Computed values

Q: What does LDA give for Mn3O4 (trimanganese tetroxide) (space group #216)?
A: The net magnetic moment μ is 1.10 μ_B/atom.
Measurements on Mn3O4 (body-centred tetragonal, I41/amd) find a saturation moment per atom of 0.264 μB (0 K).

Q: What does PBEsol give for LaAsP2 (space group #12) (biaxially strained by -1.5% in the (010) plane)?
A: The density of electronic states g(E) within roughly 0.2 eV on either side of the Fermi level is 0.360 states/eV per atom, the strain energy per atom is 4.032 meV/atom and the mean in-plane stress σ_∥ (positive = tensile) is -2.150 GPa.

Task: estimate the PBEsol result for ordered InP0.5Sb0.5 (space group #156) (biaxially strained by +1% in the (11-20) plane).
Answer: lattice parameter a 4.393 Å, c 7.292 Å, ρ_calc 5.258 g/cm3, average distance from each atom to its closest neighbor 2.632 Å, minimum distance from In to its nearest neighbors 2.567 Å and distance from indium to the furthest atom in its first coordination sphere 2.844 Å

Task: estimate the r2SCAN result for ordered MgSe0.25Te0.75 (space group #115).
Answer: calculated E_g (direct) 2.784 eV

Task: estimate the PBE result for zinc-blende lead(II) telluride (space group #216).
Answer: energy difference ΔE vs. the rock salt (B1) structure 189.6 meV/atom

Q: What does r2SCAN give for HfSiC2 (space group #156)?
A: The lattice parameter a is 3.305 Å, the c is 11.07 Å, the ρ_calc is 7.312 g/cm3 and the average distance from each atom to its closest neighbor is 1.982 Å.

Q: What does PBE give for LaMnCu (space group #74) (remark: not the ground state)?
A: The mean atomic volume is 19.2 Å3/atom.

Task: estimate the PBEsol result for Pb2MgSSe2 (space group #71) (biaxially strained by +1% in the (010) plane).
Answer: lattice parameter a 4.096 Å, unit-cell parameter b 5.953 Å, c 12.56 Å, ρ_calc 6.819 g/cm3, average distance from each atom to its closest neighbor 2.816 Å and minimum distance from Se to its nearest neighbors 2.750 Å

Q: What does LDA give for ZnSiN2 (zinc silicon nitride) (space group #187)?
A: The wavenumber of the lowest-lying optical phonon at the Brillouin zone centre (negative if imaginary) is -220.9 cm^-1.

Task: estimate the PBE result for WC (tungsten monocarbide) (space group #186).
Answer: mean atomic volume 12.7 Å3/atom
Experimentally, WC (P-6m2) has a volume of 10.38 Å³/atom (300 K, diffraction).

Q: What does PBEsol give for AuIn2Sn2 (space group #41) (biaxially strained by +1.5% in the (001) plane)?
A: The mean in-plane stress σ_∥ (positive = tensile) is 0.923 GPa.

Task: estimate the r2SCAN result for ScAl3N4 (space group P-43m) (on the lattice of GaAl3N4).
Answer: m_h* (harmonic average over directions) 1.832 m0

Task: estimate the PBEsol result for ordered Ta0.5Nb0.5O2 (space group #14) (+1.5% [100] uniaxial strain).
Answer: density of electronic states g(E) within roughly 0.4 eV on either side of the Fermi level 0.438 states/eV per atom, strain energy per atom 1.390 meV/atom and σ (uniaxial, tension positive) 2.831 GPa

Q: What does MACE-MPA-0 (machine-learned potential) give for Co7Si4 (space group #187)?
A: The enthalpy of formation is -0.37 eV atom⁻¹.

Q: What does r2SCAN give for wurtzite CdS (space group P63mc)?
A: The m_e* is 0.16 m0.
In the lab, CdS (P63mc) shows an electron mass of 0.21 m_e (average weighted mass).

Task: estimate the HSE06 result for rock-salt LiCl (space group Fm-3m) (+2% uniaxial strain along [111], other dimensions held).
Answer: calculated E_g (direct) 7.472 eV
Experiment gives unstrained LiCl (NaCl structure, Fm-3m) a band gap of 9.4 eV.

Task: estimate the PBEsol result for Gd2CuO4 (gadolinium copper oxide) (space group #139).
Answer: maximum local spin moment 6.897 μ_B

Q: What does PBE give for EuTa2O6 (space group #123) (-2.4% (001) biaxial strain, out-of-plane dimension fixed)?
A: The average distance from each atom to its closest neighbor is 2.033 Å, the minimum distance from O to its nearest neighbors is 1.909 Å and the distance from oxygen to the furthest atom in its first coordination sphere is 2.093 Å.

Q: What does LDA give for 1T-platinum(IV) selenide (remark: without LO-TO splitting)?
A: The highest Γ-point phonon frequency is 220 cm^-1.

Task: estimate the WC result for SnSi2O6 (space group C2) (at 9 GPa) (remark: doubtful: it relaxed to a cell whose proportions differ from the given one's by over 8%).
Answer: mean atomic volume 11.0 Å3/atom

Q: What does PBE give for LaB2 (space group #139) (remark: without LO-TO splitting)?
A: The highest Γ-point phonon frequency is 1086 cm^-1.

Task: estimate the SevenNet-0+D3(BJ) (machine-learned potential) result for Ga4TeSeS2 (space group #156) (biaxially strained by +1.6% in the (0001) plane).
Answer: mean atomic volume 24.7 Å3/atom

Q: What does PBEsol give for SnGe11 (space group #156)?
A: The mean atomic volume is 23.8 Å3/atom.

Q: What does PBE give for Mn3Fe9Co4 (space group #47) (-0.75% [001] uniaxial strain)?
A: The density of electronic states g(E) within roughly 0.4 eV on either side of the Fermi level is 0.981 states/eV per atom, the spin polarization near E_F is 15.01 %, the maximum local spin moment is 2.440 μ_B, the strain energy per atom is 0.313 meV/atom and the σ (uniaxial, tension positive) is -1.227 GPa.

Q: What does HSE06+D3(BJ) give for 4H-SiC (space group P63mc)?
A: The calculated band-gap energy is 3.17 eV.
When SiC (P63mc) is measured, the band gap is 3.3 eV (4H).

Q: What does PET-MAD-S 1.6 (machine-learned potential) give for ordered Si0.5Ge0.125Sn0.375 (space group #160) (biaxially strained by +0.8% in the (0001) plane)?
A: The strain energy per atom is 1.175 meV/atom and the mean in-plane stress σ_∥ (positive = tensile) is 0.920 GPa.

Q: What does PBE give for SrAu2 (space group #191) (biaxially strained by -0.5% in the (0001) plane)?
A: The wavenumber of the lowest-lying optical phonon at the Brillouin zone centre (negative if imaginary) is 46.50 cm^-1.

Task: estimate the PBE result for IrCo2 (space group #15) (biaxially strained by -2.25% in the (001) plane) (remark: doubtful).
Answer: density of electronic states g(E) within roughly 0.2 eV on either side of the Fermi level 1.452 states/eV per atom and strain energy per atom 19.74 meV/atom

Q: What does r2SCAN give for AlPt2 (space group I4/mmm)?
A: The density of electronic states g(E) within roughly 0.2 eV on either side of the Fermi level is 0.353 states/eV per atom.

Task: estimate the PET-OMAD-S (machine-learned potential) result for LaB3O6 (space group C2/c) (+1.2% biaxial strain in the (001) plane).
Answer: mean atomic volume 10.9 Å3/atom
Experiment gives unstrained LaB3O6 (C2/c) a volume of 10.60 Å³/atom (diffraction).

Task: estimate the LDA result for Co6HfZr2Si6 (space group #12).
Answer: density of electronic states g(E) within roughly 0.4 eV on either side of the Fermi level 0.602 states/eV per atom

Q: What does rev-vdW-DF2 give for WTiMo2Te8 (space group #6)?
A: The density of electronic states g(E) within roughly 0.4 eV on either side of the Fermi level is 0.506 states/eV per atom.